crystal  space group  case  method  remark  result  observed
CaSb2ZrO6  #146  -  MACE-MPA-0 (machine-learned potential)  -  E_f -2.4 eV per atom  -
ordered Zr0.5Hf0.5Ir3  #123  -  PET-MAD-S 1.6 (machine-learned potential)  -  bulk modulus 245 GPa  -
ordered Mg0.8Zn0.2Se  #160  -  HSE06  -  theoretical energy gap 3.0 eV  -
CaMgPd2Zn  #119  -  r²SCAN  -  E_f -0.6 eV per atom  -
ordered CaAg4Zn0.5Hg0.5  #187  -  PET-MAD-S 1.6 (machine-learned potential)  -  lowest ω_opt(Γ) (< 0 if imaginary) 27.41 cm^-1  -
Mn2CuGe  P4/mmm  -  HSE06  doubtful: it relaxed to a cell whose proportions differ from the given one's by over 8%  mean atomic volume 15 Å^3/atom  -
Zn2Ge2P3Sb  C2  -2.4% uniaxial strain along [010]  HSE06  without LO-TO splitting  highest Γ-point phonon frequency 384 cm^-1  -
Ba3W2O9  #166  -  WC  -  theoretical energy gap 2.8 eV  -
ordered Ge0.3Si0.7  #44  -  PET-MAD-S 1.6 (machine-learned potential)  -  E_f 0.0 eV per atom  -
ordered IrBiTe0.25Se0.75  #146  -  PBEsol  -  elastic constant C13 88.57 GPa; elastic constant C33 206.4 GPa; elastic constant C44 80.26 GPa; isotropic Poisson ratio (VRH) 0.270; polycrystalline longitudinal elastic wave velocity vl 4.226 km s⁻¹; aggregate shear-wave velocity VS 2.372 km s⁻¹  -
hexagonal close-packed nickel  -  strained +4.5% in shear between [1-100] and [11-20]  ADP (force field)  without LO-TO splitting  highest Γ-point phonon frequency 325 cm^-1  -
ordered PbSe0.8Te0.2  #166  biaxially strained by -1% in the (0001) plane  HSE06  -  theoretical energy gap 0.7 eV  -
pyroxene-type BiGaO3  -  uniaxially strained by -2.4% along [001]  r²SCAN  -  strain energy 1.793 meV atom⁻¹; σ_uniaxial (tensile > 0) -1.716 GPa  -
TiSi2C3  #156  -  vdW-DF-cx  doubtful: it includes the strain energy of another functional's geometry  E_f -0.2 eV per atom  -
ordered Sn0.5Ge0.25Si0.25  #115  -  TASK  -  orientationally averaged effective hole mass (harmonic average) 0.093 m_e  -
Zr3NbAl2C2  P3m1  -  HSE06  -  average DOS within approximately ±0.2 eV of the Fermi level 0.260 states/eV per atom  -
HgIn2PbBr4  #12  -  r2SCAN+SOC  -  E_f -0.8 eV per atom  -
hcp iron  #194  biaxially strained by -1.5% in the (11-20) plane  r²SCAN  -  theoretical energy gap 0.0 eV  unstrained Fe (Im-3m): band gap 0 eV (a metal, no gap)
BeMgZn2S4  #111  -  r2SCAN+D4  -  effective mass of electrons 0.27 m_e  -
NiPdIn4  #123  -  r²SCAN  -  E_f -0.3 eV per atom  -
ordered SrAuAs0.75P0.25  #44  biaxially strained by -1% in the (001) plane  MACE-MPA-0 (machine-learned potential)  -  mean atomic volume 26 Å^3/atom  -
NbIrCo  #194  +3.6% axial strain along [11-20] at fixed cross-section  r²SCAN  -  average DOS within approximately ±0.2 eV of the Fermi level 0.780 states/eV per atom; strain energy 24.81 meV atom⁻¹; σ_uniaxial (tensile > 0) 15.24 GPa  -
TaIrCu2  I4/mmm  -  PBEsol  -  mean atomic volume 14 Å^3/atom  -
Be3Zn3SeTe5  #156  -  PBEsol  -  bulk modulus 57 GPa  -